Calculated properties

crystal	space group	system	measured	functional	remark	result
gadolinium tantalum oxide GdTaO3	Ima2	-	-	r2SCAN	-	magnetic moment per atom 0.0 μ_B/atom
PdO2	Pbcn	(120) surface	-	r2SCAN+rVV10	-	surface energy σ 1.8 J/m2
Be9Sb2SiTe8	P-4m2	-	-	r2SCAN+rVV10	-	crystal density 5.00 g/cc; E_compound − E_competing phases 14 meV/atom; cohesive energy 3.63 eV per atom
potassium sodium aluminum arsenide KNa5AlAs3	P-1	-	-	r2SCAN	-	B_0 26 GPa
bismuth indium tungsten oxide BiInWO6	Pna21	-	-	r2SCAN	-	mean atomic volume 13 Å³/atom
CaPr2Ni2 intermetallic	P-6m2	-	-	r2SCAN	-	G 13 GPa; modulus of elasticity 34 GPa
cesium telluride Cs2Te3	Cmc21	-	-	DD-RSH-CAM with spin-orbit coupling	-	calculated energy by which the lowest direct gap exceeds the band gap with the DD-RSH-CAM functional 0.04 eV
Ir5Si3	Pbam	-	-	r2SCAN	-	crystal density 15.83 g/cc; E_compound − E_competing phases 110 meV/atom; cohesive energy 6.73 eV per atom; DOS(E_F) 0.31 per eV per atom
(20-21) MAX-phase GaTi2N surface	-	-	-	r2SCAN	-	surface energy σ 1.9 J/m2
(105) Ti3ON surface	Imm2	-	-	r2SCAN	-	surface energy σ 1.8 J/m2
Zn3Ti4Mo3O20	P2/c	gap: own, wavelength: 589, thickness: 500	-	r2SCAN	-	calculated blueshift of the optical absorption onset from the electronic band gap 0.10 eV; calculated E_P at the smallest direct gap 0.17 eV; refractive index at 589 nm 2.53; birefringence at 589 nm 0.232
SnMgSbAs	I212121	wavelength: 850, thickness: 1000, diameter: 20, bias: 1, gap: HSE06, bands: hse06, electron mobility: 4241, hole mobility: 324	-	a photodiode's simulation (drift-diffusion from r2SCAN and HSE06, with an input set by hand)	with an input set by hand	PD bandwidth 41.77 GHz; quantum efficiency η at λ = 850 nm 98 %; bandwidth × quantum efficiency 41.08 GHz; saturation current density J_sat 3435.0 A/cm²
magnesium manganese titanium oxide Mg2MnTi3O8	R-3m	-	-	r2SCAN	-	G 66 GPa; modulus of elasticity 174 GPa
Gd3Si3B	Imm2	-	-	r2SCAN	-	B_0 99 GPa
LiSiAsO5	P321	-	-	r2SCAN	-	mean atomic volume 11 Å³/atom
hafnium niobium mercury boride Hf2NbHgB4	P-6m2	(0001)-oriented surface	-	r2SCAN	-	surface energy σ 1.7 J/m2
Sn2In3Cd6Cu3S14	P1	-	-	HSE06	-	calculated band gap E_g 1.6 eV
ordered AlSb0.5As0.5	I-42d	-	-	r2SCAN+rVV10	-	mean atomic volume 26 Å³/atom
CaSi3F	P-3m1	-	-	r2SCAN	-	B_0 82 GPa
ZrF4·3H2O	P-1	-	density = 2.792 g/cm³ (single crystal)	r2SCAN+rVV10	-	crystal density 2.95 g/cc; E_compound − E_competing phases -14 meV/atom; cohesive energy 4.43 eV per atom
metaboric acid (HBO2)	Cc	-	-	r2SCAN	-	largest squared coupling factor of the longitudinal thickness mode 33.9 %; piezoelectric charge coefficient d_33 along the direction of its maximum 13.7 pC/N; maximum longitudinal piezoelectric constant e_33 2.62 C m⁻²; maximum effective transverse piezoelectric coefficient e31,f 1.09 C m⁻²; maximum longitudinal piezoelectric voltage coefficient 145.7 mV m/N; maximum piezoelectric energy-harvesting FOM (e31,f)²/(ε_0ε_r) 21.3 GPa
sodium palladium germanide NaPd5Ge2	I4/mcm	-	-	a learned potential, on a structure that the potential relaxed and DFT didn't	-	volume of the MLFF-optimized structure without DFT optimization 15.10 Å³/atom; energy of formation ΔE_f from a machine-learned interatomic potential at the geometry optimized with that potential rather than DFT -0.376 eV per atom; ΔE_MLIP vs. competing phases (MLIP-relaxed, not DFT-relaxed) 130 meV/atom
calcium silver oxide Ca2AgO3	C2/c	-	-	r2SCAN	-	mean atomic volume 13 Å³/atom
(100) Sr4Si4C3 surface	P21	-	-	r2SCAN	-	surface energy σ 0.6 J/m2
ilmenite CdSnO3	R-3	wavelength: 355, thickness: 2000, diameter: 80, bias: 5, gap: HSE06, bands: semilocal	-	a photodiode's simulation (drift-diffusion, with HSE06's gap and AMSET on r2SCAN's bands)	-	PD bandwidth 2.76 GHz; quantum efficiency η at λ = 355 nm 94 %; bandwidth × quantum efficiency 2.60 GHz; saturation current density J_sat 357.5 A/cm²
ordered Ge0.75Si0.25	P3m1	wavelength: 940, thickness: 600, diameter: 5, bias: 1.2, gap: G0W0, bands: hse06	-	a photodiode's simulation (drift-diffusion, with G0W0's gap, HSE06's carriers and r2SCAN's spectrum)	-	PD bandwidth 159.62 GHz; quantum efficiency η at λ = 940 nm 27 %; bandwidth × quantum efficiency 43.55 GHz; saturation current density J_sat 66602.6 A/cm²
AlNaSi3As2	R3m	-	-	r2SCAN	-	magnetic moment per atom 0.0 μ_B/atom
ordered Hg0.125Cd0.875S2	R-3	-	-	r2SCAN+rVV10	-	G 25 GPa; modulus of elasticity 67 GPa
yttrium niobium boride YNbB4	Pmmm	-	-	r2SCAN	-	crystal density 5.95 g/cc; E_compound − E_competing phases 59 meV/atom; cohesive energy 6.62 eV per atom; DOS(E_F) 0.13 per eV per atom
orthorhombic beryllium silicon nitride	-	-	-	HSE06	-	highest zone-centre vibrational wavenumber from HSE06, excluding the LO shift 963 cm^-1; HSE06 integrated intensity of the strongest infrared band 735 km/mol per formula unit; volume-normalized sum of all IR mode intensities calculated with HSE06 138.35 km/mol per Å³; fraction of the total IR intensity in the strongest line (HSE06) 16 %; strongest IR-active phonon frequency from the HSE06 hybrid functional 792 cm^-1
molybdenum technetium carbide MoTc6C	R-3	spin-orbit: if heavy	-	r2SCAN	-	ω_log (r2SCAN, with any SOC correction) 16.5 meV; intrinsic London penetration depth from r²SCAN, with any correction for spin-orbit coupling 68 nm; r2SCAN superconducting coherence length in the clean limit, including any spin-orbit correction 6 nm; superconducting gap variation across the Fermi surface (r2SCAN, SOC-corrected where applicable) 14 %; λ × mean-squared phonon energy from r2SCAN (SOC correction included, if any) 698 meV²
gallium selenide (GaSe)	Pnnm	-	GaSe (P63/mmc): volume = 24.13 Å³/atom (diffraction)	HSE06+D3	-	mean atomic volume 22 Å³/atom